{"formula": "alpha-lithium metaaluminate", "case": "ε_biax = -1% in the (0001) plane", "xc": "PET-OMat-S (machine-learned potential)", "volume [Å³ per atom]": 8.1, "lab value": "unstrained LiAlO2 (P41212): volume 10.52 Å³/atom (diffraction)"}
{"formula": "pyrite-type palladium disulfide", "xc": "PBE+D3(BJ)", "volume [Å³ per atom]": 17.0, "lab value": "PdS2 (Pbca): volume 18.99 Å³/atom (diffraction)"}
{"formula": "Mg3ZnCd2S3Se3", "sg": "Cm, #8", "case": "+3% axial strain in the [010] direction", "xc": "PET-MAD-S 1.6 (machine-learned potential)", "volume [Å³ per atom]": 24.9}
{"formula": "ordered Sn0.125Ge0.125Si0.75", "sg": "Pm, #6", "case": "+0.75% axial strain in the [010] direction", "xc": "GFN1-xTB (tight binding)", "volume [Å³ per atom]": 23.3}
{"formula": "Y3Pd4", "sg": "R-3, #148", "case": "+4.5% axial strain in the [0001] direction", "xc": "r2SCAN", "volume [Å³ per atom]": 20.9}
{"formula": "HfWMo2N4", "sg": "P2/m, #10", "case": "ε_biax = +1.5% in the (100) plane", "xc": "PBE", "volume [Å³ per atom]": 10.8}
{"formula": "h-boron nitride", "sg": "P63/mmc, #194", "case": "ε_biax = +0.5% in the (0001) plane", "xc": "r2SCAN+rVV10", "volume [Å³ per atom]": 8.9, "lab value": "unstrained BN (P63/mmc): volume 9.04 Å³/atom (diffraction)"}
{"formula": "B2NP", "sg": "R3m, #160", "case": "ε_biax = -1% in the (0001) plane", "xc": "PET-MAD-S 1.6 (machine-learned potential)", "volume [Å³ per atom]": 8.7}
{"formula": "hafnium(III) chloride", "sg": "P63/mcm, #193", "case": "under 1.5 GPa pressure", "xc": "PBE+D3(BJ)", "volume [Å³ per atom]": 23.7}
{"formula": "tetragonal caesium superoxide", "case": "under 1 GPa pressure", "xc": "PET-OMAD-S (machine-learned potential)", "volume [Å³ per atom]": 21.3, "lab value": "CsO2 (I4/mmm) at ambient pressure: volume 24.55 Å³/atom (diffraction)"}
{"formula": "barium zinc fluoride", "sg": "Cmc21, #36", "case": "+1% axial strain in the [100] direction", "xc": "CHGNet 0.3.0 (machine-learned potential)", "volume [Å³ per atom]": 15.8, "lab value": "unstrained BaZnF4 (Cmc21): volume 14.85 Å³/atom (295 K, diffraction)"}
{"formula": "ordered ZnS0.5Se0.5", "sg": "P3m1, #156", "xc": "Stillinger-Weber (force field)", "volume [Å³ per atom]": 21.4}
{"formula": "ordered Mg0.75Cd0.25O", "sg": "Pm-3m, #221", "case": "under 3 GPa pressure", "xc": "PBEsol", "volume [Å³ per atom]": 10.4}
{"formula": "CdZnS2", "sg": "R3m", "xc": "PBEsol", "volume [Å³ per atom]": 21.9}
{"formula": "ordered Hf0.25Ti0.75O2", "sg": "Cmmm, #65", "xc": "SevenNet-l3i5 (machine-learned potential)", "volume [Å³ per atom]": 11.2}
{"formula": "Co3Sn2S2", "sg": "R-3m", "case": "no spin", "xc": "PBE", "volume [Å³ per atom]": 15.7, "lab value": "Co3Sn2S2 (R-3m): volume 15.54 Å³/atom (diffraction)"}
{"formula": "WMoSe4", "sg": "P-3m1", "xc": "GFN1-xTB (tight binding)", "volume [Å³ per atom]": 19.3}
{"formula": "YTiO3", "sg": "Pm-3m, #221", "xc": "PBE", "volume [Å³ per atom]": 11.8, "lab value": "YTiO3 (Pnma): volume 11.55 Å³/atom (293 K, diffraction)"}
{"formula": "InB2P3", "sg": "Fmm2", "xc": "rVV10", "volume [Å³ per atom]": 19.8}
{"formula": "tetragonal barium titanium oxide", "xc": "SevenNet-l3i5+D3(BJ) (machine-learned potential)", "volume [Å³ per atom]": 13.1, "lab value": "volume 12.85 Å³/atom (diffraction)"}
{"formula": "ordered Ga0.5Al0.5P", "sg": "P3m1, #156", "xc": "PET-MAD-S 1.6 (machine-learned potential)", "volume [Å³ per atom]": 20.4}
{"formula": "FeAl", "sg": "Pm-3m", "case": "+1% biaxial strain in the (110) plane", "xc": "MACE-MPA-0 (machine-learned potential)", "volume [Å³ per atom]": 11.9, "lab value": "unstrained FeAl (Pm-3m): volume 12.32 Å³/atom (diffraction)"}
{"formula": "ordered SrZr0.25Ti0.75O3", "sg": "Pmmm, #47", "xc": "r2SCAN", "volume [Å³ per atom]": 12.6}
{"formula": "Fe5ZnO8", "sg": "F-43m, #216", "xc": "PBEsol", "remark": "not the ground state", "volume [Å³ per atom]": 9.4}
{"formula": "antifluorite dimagnesium germanide", "xc": "PBEsol", "volume [Å³ per atom]": 21.5}
{"formula": "AuSn8Sb", "sg": "C222, #21", "xc": "PBEsol", "volume [Å³ per atom]": 27.3}
{"formula": "HfSnO4", "sg": "P-4m2, #115", "xc": "r2SCAN", "volume [Å³ per atom]": 11.2}
{"formula": "InAuO", "sg": "P-42m, #111", "case": "under 2 GPa pressure", "xc": "SevenNet-l3i5 (machine-learned potential)", "volume [Å³ per atom]": 18.8}
{"formula": "Ge5Si9", "sg": "R3m, #160", "case": "+1.5% axial strain in the [0001] direction", "xc": "GFN1-xTB (tight binding)", "volume [Å³ per atom]": 22.9}
{"formula": "Hg2AuBi", "sg": "F-43m", "case": "at 6 GPa", "xc": "PBE", "volume [Å³ per atom]": 22.7}
{"formula": "IrCoNiSi6", "sg": "P3m1, #156", "case": "under 4.5 GPa pressure", "xc": "PET-MAD-S 1.6 (machine-learned potential)", "volume [Å³ per atom]": 13.3}
{"formula": "ordered Mg0.25Cd0.25Zn0.5O", "sg": "Pmm2, #25", "case": "ε_biax = -1% in the (100) plane", "xc": "LDA", "volume [Å³ per atom]": 12.3}